First-principles data

CsVBr3 (space group P63/mmc, hexagonal) by DFT-PBEsol -> unit cell dimension a 7.460 angstrom, lattice constant c 6.396 angstrom, density ρ 4.563 g cm⁻³, average nearest-neighbor distance ⟨dNN⟩ 2.831 angstrom, shortest bond length from V to its first coordination sphere 2.606 angstrom, longest V bond length in the first coordination shell 2.606 angstrom [lab value: a = 7.57, c = 6.32 Å (diffraction)]
CdTiPAs (space group R3m, rhombohedral) by DFT-PBEsol -> unit cell dimension a 4.197 angstrom, lattice constant c 18.94 angstrom, density ρ 4.591 g cm⁻³, average nearest-neighbor distance ⟨dNN⟩ 2.389 angstrom, shortest bond length from As to its first coordination sphere 2.510 angstrom, longest As bond length in the first coordination shell 2.714 angstrom
CuSO4 (space group F-43m, cubic) by DFT-PBE -> unit cell dimension a 7.910 angstrom, density ρ 2.142 g cm⁻³, average nearest-neighbor distance ⟨dNN⟩ 1.560 angstrom [lab value: CuSO4 (chalcocyanite, Pnma): density 3.89 g/cm³ (calculated from the cell, X-ray cell)]
Ba3SnS5 (space group I4/mcm, tetragonal), (001) plane strained biaxially by +2% by DFT-PBEsol -> unit cell dimension a 8.525 angstrom, lattice constant c 14.11 angstrom, density ρ 4.476 g cm⁻³, average nearest-neighbor distance ⟨dNN⟩ 2.735 angstrom, shortest bond length from Sn to its first coordination sphere 2.363 angstrom, longest Sn bond length in the first coordination shell 2.363 angstrom
Pt4GeSn (space group P-6m2, hexagonal) by DFT-PBEsol -> unit cell dimension a 4.450 angstrom, lattice constant c 5.609 angstrom, density ρ 16.77 g cm⁻³, average nearest-neighbor distance ⟨dNN⟩ 2.638 angstrom
YSc2InN4 (space group P4mm, tetragonal) by DFT-PBEsol -> unit cell dimension a 3.264 angstrom, lattice constant c 9.288 angstrom, density ρ 5.868 g cm⁻³, average nearest-neighbor distance ⟨dNN⟩ 2.223 angstrom, shortest bond length from Y to its first coordination sphere 2.314 angstrom, longest Y bond length in the first coordination shell 2.424 angstrom
RuBr3 (space group P63/mcm, hexagonal), (0001) plane strained biaxially by +1.2% by r2SCAN+D3(BJ) -> unit cell dimension a 6.532 angstrom, lattice constant c 5.798 angstrom, density ρ 5.282 g cm⁻³, average nearest-neighbor distance ⟨dNN⟩ 2.498 angstrom, shortest bond length from Ru to its first coordination sphere 2.498 angstrom, longest Ru bond length in the first coordination shell 2.498 angstrom [lab value: unstrained RuBr3 (P63/mcm): a = 6.487, c = 5.859 Å (293 K, diffraction); unstrained RuBr3 (hexagonal, P63/mcm): density 5.3 g/cm³]
Mn2Co2N (space group P4/mmm, tetragonal), (110) plane strained biaxially by -2% by DFT-PBEsol -> unit cell dimension a 3.711 angstrom, lattice constant c 3.585 angstrom, density ρ 8.137 g cm⁻³, average nearest-neighbor distance ⟨dNN⟩ 1.974 angstrom, shortest bond length from Co to its first coordination sphere 1.792 angstrom, longest Co bond length in the first coordination shell 2.673 angstrom
SnMoS4 (space group Cm, monoclinic), -0.8% [010] uniaxial strain by PBE+D3(BJ) -> unit cell dimension a 11.43 angstrom, b-axis lattice constant 3.328 angstrom, lattice constant c 6.264 angstrom, density ρ 4.865 g cm⁻³, average nearest-neighbor distance ⟨dNN⟩ 2.438 angstrom, shortest bond length from Mo to its first coordination sphere 2.376 angstrom
Li4Sr (space group P63/mmc, hexagonal), -1.2% [0001] uniaxial strain by DFT-PBE -> unit cell dimension a 10.60 angstrom, lattice constant c 8.409 angstrom, density ρ 1.404 g cm⁻³, average nearest-neighbor distance ⟨dNN⟩ 3.035 angstrom, shortest bond length from Sr to its first coordination sphere 3.683 angstrom, longest Sr bond length in the first coordination shell 4.365 angstrom
Ge3Si3N8 (space group Cc, monoclinic), (001) plane strained biaxially by +1.2% by DFT-PBE -> unit cell dimension a 8.149 angstrom, b-axis lattice constant 14.07 angstrom, lattice constant c 5.792 angstrom, density ρ 4.142 g cm⁻³, average nearest-neighbor distance ⟨dNN⟩ 1.780 angstrom, shortest bond length from N to its first coordination sphere 1.745 angstrom
WMo3S4Te4 (space group Pm, monoclinic), (001) plane strained biaxially by -3% by rev-vdW-DF2 -> unit cell dimension a 5.591 angstrom, b-axis lattice constant 3.244 angstrom, lattice constant c 13.78 angstrom, density ρ 7.378 g cm⁻³, average nearest-neighbor distance ⟨dNN⟩ 2.502 angstrom, shortest bond length from Mo to its first coordination sphere 2.393 angstrom